Simulation summary

formula, space group, system, measured, theory, remark, result
Zr2Lu2O7 pyrochlore, -, -, -, DFT-PBE, without LO-TO splitting, highest-frequency Γ mode without LO–TO splitting 763 cm^-1
NiSb, "Fm-3m, No. 225", -, -, DFT-PBE, -, average DOS within approximately ±0.2 eV of the Fermi level 0.657 states/eV per atom; average electron speed at the Fermi level 8.519 10⁵ m/s; energy relative to the P63/mmc phase 270.8 meV/atom
VNaO2, "C2/m, No. 12", constrained to the NaCrO2 lattice, -, DFT-HSE06, -, magnetization M 0.00 μ_B/atom
Cs2PtAuH6, Fm-3m, -, -, DFT-PBE, -, theoretical VBM–CBM gap 0.00 eV
Pb4C3Ge, "Amm2, No. 38", -, -, DFT-r2SCAN, -, average DOS within approximately ±0.2 eV of the Fermi level 0.167 states/eV per atom
FeCo3, P4/mmm, +1% biaxial strain in the (100) plane, -, DFT-PBE, -, unit-cell parameter c 7.207 Å; D_calc 8.491 g/cc; mean nearest-neighbor separation 2.489 Å; shortest center-to-vertex distance in the Fe coordination polyhedron 2.491 Å; distance from Fe to its farthest first-shell neighbor 2.573 Å; perpendicular strain ε⊥ along the (100) normal -0.714 %
InGaSb2, Cm, -, -, PET-OMat-S (machine-learned potential), -, average volume per atom 33.3 Å³ per atom
WTiN2, "R-3m, No. 166", constrained to the TiNbN2 lattice, -, DFT-PBE, -, mean nearest-neighbor separation 2.155 Å; average nearest-neighbor distance at the 6-coordinate W site 2.196 Å
B-Nb2O5, C2/c, +0.8% uniaxial strain along [010], -, DFT-PBE, -, directional harmonic mean hole mass ⟨1/mh*⟩⁻¹ 3.701 m_e
rock-salt NaCl, Fm-3m, at 1 GPa, "NaCl (Fm-3m) at ambient pressure: volume 22.43 Å³/atom (298 K, diffraction)", revPBE, -, average volume per atom 23.7 Å³ per atom
Sn4VBa5O15, "Cmmm, No. 65", -, -, PBE+U, -, average volume per atom 14.2 Å³ per atom
Zn3Cd2Se4Te, "Imm2, No. 44", "ε_biax = +3% in the (001) plane, all other strains zero", -, HSEsol, -, theoretical min. direct gap 1.144 eV
Y2La2Si3, "P-6m2, No. 187", -, -, PET-OMAD-S (machine-learned potential), -, shear modulus (VRH average) 11.28 GPa; E_VRH 31.60 GPa; C11 73.07 GPa; C12 61.57 GPa; C13 34.64 GPa; C33 76.14 GPa
AuMn3La2Si4, "P-4m2, No. 115", +1.5% biaxial strain parallel to (001), -, DFT (LDA), -, unit-cell parameter a 4.115 Å; unit-cell parameter c 9.970 Å; D_calc 7.396 g/cc; mean nearest-neighbor separation 2.542 Å; shortest center-to-vertex distance in the Si coordination polyhedron 2.325 Å; distance from Si to its farthest first-shell neighbor 2.556 Å
Sn2SSe3, "P3m1, No. 156", -, -, rev-vdW-DF2, -, theoretical VBM–CBM gap 0.32 eV
PbF2, "Fm-3m, No. 225", +3% shear deformation between [110] and [001], "unstrained PbF2 (CaF2 type, Fm-3m): band gap 5.0 eV (approximate)", HSE06@PBE, -, theoretical min. direct gap 5.890 eV
L12 AuAg3, "Pm-3m, No. 221", -, -, DFT-PBEsol, -, compression modulus 133 GPa
SnHfGe2O8, "Cmm2, No. 35", -1.2% biaxial strain parallel to (010), -, SevenNet-l3i5 (machine-learned potential), -, average volume per atom 11.0 Å³ per atom
GaInO3, "Cm, No. 8", -, GaInO3 (P63/mmc): volume 11.42 Å³/atom (diffraction), PET-OMAD-S (machine-learned potential), -, average volume per atom 12.0 Å³ per atom
GeSi7, "Cm, No. 8", constrained to the SnSi7 lattice, -, DFT-PBEsol, -, directional harmonic mean hole mass ⟨1/mh*⟩⁻¹ 0.188 m_e
TaW3S8, Pmm2, "-3% biaxial strain in the (010) plane, other dimensions held", -, rev-vdW-DF2, -, average DOS within approximately ±0.4 eV of the Fermi level 0.289 states/eV per atom; energy difference ΔE with respect to the unstrained lattice 32.00 meV/atom; direction-averaged in-plane stress σip (positive for tension) -9.730 GPa
In2YLaO6, "P3m1, No. 156", at p = 3 GPa, -, HSE06@PBE, -, theoretical min. direct gap 3.015 eV
Hf3GeO8, "P-43m, No. 215", -, -, SevenNet-l3i5 (machine-learned potential), -, average volume per atom 10.8 Å³ per atom
ZrHfSr2O6, "Pmm2, No. 25", constrained to the Sr2HfTiO6 lattice, -, DFT-PBEsol, -, CBM effective mass 0.58 m_e